First-principles data

HSE run on Al–Ti co-doped polar o-phase HfO2 (Pca2_1) with Al on 12.5% and Ti on 6.25% of cation sites, compensated by vacancies on 3.12% of O sites, unstressed, disorder represented by a single Hf26Al4Ti2O62 quasirandom cell (remark: not checked against measurements; the polar phase is strongly distorted) finished: unit-cell edge length a = 5.254 Å, b = 4.961 Å, c-axis lattice constant = 5.046 Å
r²SCAN run on wurtzite-structure GaN with 8.33% of its cation sites occupied by Sc, unstressed, disorder represented by a single Ga44Sc4N48 quasirandom cell finished: unit-cell edge length a = 3.212 Å, c-axis lattice constant = 5.199 Å
r²SCAN run on θ-TaN [P-6m2] finished: lattice parameter along the a axis = 2.9365 Å, c lattice constant = 2.8847 Å [expt.: a = 2.936, c = 2.885 Å (B_h)]
r2SCAN+rVV10 run on Sr-site-substituted SrTiO3 in the perovskite structure (1 Ba per 4 f.u.), (001) film clamped to the lattice of SrMoO3, space group Pmm2, pseudocubic axes a ≤ b (remark: not checked against measurements; for one orientation of the dopants) finished: unit-cell edge length a = 3.961 Å, lattice constant b = 3.961 Å, c lattice parameter = 3.893 Å, cell volume per formula unit = 61.09 Å^3, ⟨B–X–B⟩ angle (B = octahedral cation, X = bridging anion) = 173.8 degrees
GGA-PBEsol run on LaGaO3 with the perovskite structure, relaxed to zero stress, Pnma symmetry, referred to the pseudocubic cell with a ≤ b ≤ c finished: unit-cell edge length a = 3.887 Å, lattice constant b = 3.891 Å, c lattice parameter = 3.891 Å, cell volume per formula unit = 58.83 Å^3
GGA-PBEsol run on polar orthorhombic (Pca21) Hf0.5Zr0.5O2 with La on 6.25% of the cation sites and compensating vacancies on 1.56% of the O sites, (001) film at +3% biaxial strain, one quasi-random Hf15Zr15La2O63 cell (remark: not checked against measurements) finished: unit-cell edge length a = 5.429 Å, b = 5.212 Å, c-axis lattice constant = 5.018 Å
GGA-PBEsol run on wurtzite GaN with In on 8.33% of the cation sites, (0001) film at +3% biaxial strain, one quasi-random Ga44In4N48 cell (remark: not checked against measurements) finished: unit-cell edge length a = 3.308 Å, c-axis lattice constant = 5.148 Å
r²SCAN run on orthorhombic P1 V2 [Pnma, #62], short axis b, intermediate axis a, long axis c finished: lattice parameter along the a axis = 6.133 Å, lattice constant b = 3.262 Å, c lattice constant = 7.523 Å
GGA-PBEsol run on Mg-doped rocksalt ZnO with 25% of the cation sites substituted, unstressed, disorder represented by a single Zn36Mg12O48 quasirandom cell (remark: not checked against measurements) finished: unit-cell edge length a = 4.252 Å
r²SCAN run on germanium-doped Hf0.5Zr0.5O2 in the polar Pca2_1 phase, Ge on 6.25% of cation sites, (111) film, in-plane biaxial strain +1%, a single quasi-random Hf15Zr15Ge2O64 configuration (remark: not checked against measurements) finished: unit-cell edge length a = 5.333 Å, b = 5.040 Å, c-axis lattice constant = 5.074 Å
r2SCAN+rVV10 run on wurtzite GaN co-doped with Ca (8.33% of cation sites) and Zr (8.33% of cation sites), (0001) film, in-plane biaxial strain 0%, a single quasi-random Ga40Ca4Zr4N48 configuration (remark: not checked against measurements) finished: unit-cell edge length a = 3.266 Å, c-axis lattice constant = 5.227 Å
DFT-LDA run on polar Pca2₁ phase of ZrO2 with 6.25 cat.% Lu and 6.25 cat.% Nb, unstressed, disorder represented by a single Zr28Lu2Nb2O64 quasirandom cell (remark: not checked against measurements) finished: unit-cell edge length a = 5.212 Å, b = 5.015 Å, c-axis lattice constant = 5.032 Å
DFT-LDA run on rock salt Al0.67Sc0.33N with Ti on 18.8% of the cation sites and compensating vacancies on 6.25% of the cation sites, stress-free, one quasi-random Al20Sc16Ti9N48 cell (remark: not checked against measurements) finished: unit-cell edge length a = 4.212 Å
r2SCAN+rVV10 run on SrZrO3 with the perovskite structure, (111)-oriented film under +2% biaxial strain, space group P21/c, pseudocubic setting with a ≤ b ≤ c (remark: not checked against measurements) finished: unit-cell edge length a = 4.131 Å, lattice constant b = 4.131 Å, c lattice parameter = 4.139 Å, cell volume per formula unit = 70.57 Å^3, ⟨B–X–B⟩ angle (B = octahedral cation, X = bridging anion) = 156.3 degrees, maximum deviation of the cell angles from 90° = 1.4 degrees
r²SCAN run on Hf0.5Zr0.5O2:Er (Pca2₁, 6.25% cation-site substitution, 1.56% of O sites vacant for charge balance), (111) film, in-plane biaxial strain -2%, a single quasi-random Hf15Zr15Er2O63 configuration (remark: not checked against measurements) finished: unit-cell edge length a = 5.224 Å, b = 5.034 Å, c-axis lattice constant = 5.084 Å
r²SCAN run on tetra-auricupride (CuAu) (remark: the lattice has imaginary phonons at 295 K in one or more functionals) finished: lattice parameter along the a axis = 2.864 Å, c lattice constant = 3.543 Å [expt.: a = 2.8, c = 3.67 Å (diffraction)]
GGA-PBEsol run on polar orthorhombic (Pca21) ZrO2 with Sc on 18.8% of the cation sites and compensating vacancies on 4.69% of the O sites, stress-free, one quasi-random Zr26Sc6O61 cell (remark: not checked against measurements; a more distorted form of the stress-free polar phase is lower) finished: unit-cell edge length a = 5.192 Å, b = 5.047 Å, c-axis lattice constant = 5.095 Å
DFT-LDA run on PbTiO3 with the perovskite structure, space group P4mm, zero stress, pseudocubic axes with a ≤ b ≤ c (remark: this method missed its lab check; functionals give different forms of the perovskite cell) finished: unit-cell edge length a = 3.859 Å, lattice constant b = 3.859 Å, c lattice parameter = 4.054 Å, cell volume per formula unit = 60.37 Å^3
DFT-LDA run on La-doped rocksalt Ga0.75Sc0.25N with 2.08% of the cation sites substituted, unstressed, disorder represented by a single Ga35Sc12LaN48 quasirandom cell (remark: not checked against measurements) finished: unit-cell edge length a = 4.285 Å
r²SCAN run on wz-Ga0.75Sc0.25N containing compensating V_cation (4.17% of cation sites) and V_N (4.17% of N sites), unstressed, disorder represented by a single Ga34Sc12N46 quasirandom cell finished: unit-cell edge length a = 3.249 Å, c-axis lattice constant = 5.232 Å
DFT-LDA run on rutile TiO2/SiO2 (001) superlattice, sublayers of 2 and 2 cation planes, stress-free P-421m structure, axes as in undistorted rutile, ordered a ≤ b (remark: not checked against measurements) finished: unit-cell edge length a = 4.336 Å, lattice constant b = 4.336 Å, c lattice parameter = 2.829 Å, cell volume per formula unit = 26.59 Å^3
DFT-LDA run on zinc blende Ga0.75Sc0.25N with In on 12.5% of the cation sites, stress-free, one quasi-random Ga30Sc12In6N48 cell (remark: not checked against measurements) finished: unit-cell edge length a = 4.602 Å
DFT-LDA run on Al-doped rutile TiO2 with 2 Al replacing Ti and 1 O vacancy per 16 formula units, most stable configuration found, (110)-oriented film at 50% of the strain needed to lattice-match RuO2, Cm symmetry, axes of the ideal rutile cell (a ≤ b) (remark: not checked against measurements; the rutile cell can't hold a distortion that may lower it; for one orientation of the dopants) finished: unit-cell edge length a = 4.488 Å, lattice constant b = 4.488 Å, c lattice parameter = 2.995 Å, cell volume per formula unit = 30.15 Å^3, maximum deviation of the cell angles from 90° = 1.2 degrees
DFT-LDA run on anatase cell of 8 TiO2 units with Zn occupying 1 of the Ti sites and 1 of the interstitial sites, most stable configuration found, fully relaxed cell, P1 symmetry, ideal anatase axes with a ≤ b (remark: not checked against measurements) finished: unit-cell edge length a = 3.769 Å, lattice constant b = 3.855 Å, c lattice parameter = 9.396 Å, cell volume per formula unit = 34.13 Å^3, maximum deviation of the cell angles from 90° = 0.2 degrees
r2SCAN+rVV10 run on wurtzite-structure AlN with 8.33% of its cation sites occupied by B, (0001) film, in-plane biaxial strain -3%, a single quasi-random Al44B4N48 configuration (remark: not checked against measurements) finished: unit-cell edge length a = 2.969 Å, c-axis lattice constant = 4.986 Å
r²SCAN run on rock salt GaN with O on 12.5% of the anion sites and compensating vacancies on 4.17% of the cation sites, stress-free, Ga46N42O6 cell (remark: not checked against measurements) finished: unit-cell edge length a = 4.228 Å
GGA-PBEsol run on wurtzite Al0.67Sc0.33N co-doped with Mg (4.17% of cation sites) and Si (4.17% of cation sites), unstressed, disorder represented by a single Al28Sc16Si2Mg2N48 quasirandom cell (remark: not checked against measurements) finished: unit-cell edge length a = 3.269 Å, c-axis lattice constant = 4.990 Å
r²SCAN run on wurtzite-structure Ga0.75Sc0.25N with 12.5% of its cation sites occupied by La, unstressed, disorder represented by a single Ga30Sc12La6N48 quasirandom cell (remark: not checked against measurements) finished: unit-cell edge length a = 3.388 Å, c-axis lattice constant = 5.288 Å
GGA-PBEsol run on wurtzite-structure Al0.67Sc0.33N with 8.33% of its cation sites occupied by La, (0001) film, in-plane biaxial strain -1%, a single quasi-random Al28Sc16La4N48 configuration (remark: not checked against measurements) finished: unit-cell edge length a = 3.300 Å, c-axis lattice constant = 5.136 Å
RPBE run on hexagonal Ga1 N1 [P63mc, #186], WZ structure, constant hydrostatic P = 8 GPa finished: lattice parameter along the a axis = 3.197 Å, c lattice constant = 5.207 Å
GGA-PBEsol run on (Zn, Zr) co-doped layered hexagonal GaN with 8.33% Zn and 8.33% Zr on the cation sites, layers held flat, unstressed, disorder represented by a single Ga40Zn4Zr4N48 quasirandom cell (remark: not checked against measurements) finished: unit-cell edge length a = 3.348 Å, c-axis lattice constant = 4.732 Å
GGA-PBEsol run on rutile-phase TiO2 in which, per 16 formula units, Ta occupies 4 of the Ti sites and 1 Ti site is left empty, stress-free C2 cell, most stable atomic arrangement found, axes from the ideal rutile unit cell (a ≤ b) (remark: not checked against measurements; the rutile cell can't hold a distortion that may lower it) finished: unit-cell edge length a = 4.653 Å, lattice constant b = 4.653 Å, c lattice parameter = 2.961 Å, cell volume per formula unit = 32.05 Å^3, maximum deviation of the cell angles from 90° = 0.4 degrees